{"compound": "trigonal strontium tin fluoride SrSnF6", "space_group": "P312", "method": "WC", "average volume per atom [A^3/atom]": 17.6}
{"compound": "TiSiC2", "space_group": "P63mc", "system": "-3% biaxial strain in the (10-10) plane", "method": "r2SCAN", "average volume per atom [A^3/atom]": 11.2}
{"compound": "CdCuOS", "space_group": "P4/nmm", "system": "+1.5% biaxial strain in the (100) plane", "method": "r2SCAN", "average volume per atom [A^3/atom]": 16.6}
{"compound": "orthorhombic francium potassium thallium chloride Fr2KTl3Cl6", "space_group": "Amm2", "method": "PBEsol", "average volume per atom [A^3/atom]": 36.1}
{"compound": "tetragonal rubidium palladium fluoride Rb2PdF5", "space_group": "P4/mmm", "system": "pressure: 2.5 GPa", "method": "SOGGA", "average volume per atom [A^3/atom]": 17.3}
{"compound": "hexagonal intermetallic SrAg2Sn3", "space_group": "P6/mmm", "method": "PBEsol", "average volume per atom [A^3/atom]": 25.7}
{"compound": "rhombohedral Cd3 Mg1 S2 Se2", "space_group": "R3m", "system": "+1% isotropic strain within the (0001) plane", "method": "r2SCAN", "average volume per atom [A^3/atom]": 21.3}
{"compound": "B2 NiMn", "space_group": "Pm-3m", "system": "uniaxial [110] strain of +0.8%", "measured": "unstrained NiMn (Pm-3m): volume 13.23 Å³/atom (diffraction)", "method": "r2SCAN", "average volume per atom [A^3/atom]": 12.5}